Simulation summary

In the lab, Zn0.40Cd0.60Te (alloy, F-43m) shows a band gap of 1.84 eV (film, 4.5 K, exciton photoluminescence plus binding energy). Cd3Te5Zn2 in No. 119 was studied in B1WC, where its calculated electronic band gap equals 1.6 eV.

Within HSE06, scandium orthoaluminate perovskite is found to have a calculated electronic band gap of 6.6 eV.

BaCdOS in No. 186 was studied in r2SCAN (remark: doubtful), where its orientationally averaged effective hole mass (harmonic average) equals 1.133 mₑ.

CdHg4Se4Te in No. 119 was studied in Stillinger-Weber (force field), where its elastic tensor component C44 equals 23.20 GPa, its Poisson's ratio (Voigt–Reuss–Hill average) equals 0.328, its vL (polycrystal) equals 3.104 km/s, its vt (polycrystal) equals 1.571 km/s and its Debye temperature from elastic wave velocities equals 170.5 K.

CdSSeTeZn2 in No. 8 was studied in PBEsol, where its volume per atom equals 25 Å3/atom.

Within LDA, GeLi2Se3 in No. 44 is found to have a volume per atom of 22 Å3/atom.

AlMgMn in No. 47 was studied in optB86b-vdW, where its near-Fermi-level density of states (DOS, window half-width ≈ 0.4 eV) equals 0.810 states/eV per atom, its electron spin polarization in an energy window around EF equals -51.74 % and its maximum site-projected spin moment equals 2.399 μ_B.

Zn2CdHgS3Se in Amm2 (+1.5% biaxial strain in the (100) plane) was studied in HSE06, where its calculated lowest direct band-gap energy E_dir equals 1.411 eV, its elastic strain energy equals 3.662 meV/atom and its average in-plane stress (σxx + σyy)/2 (tensile > 0) equals 1.655 GPa.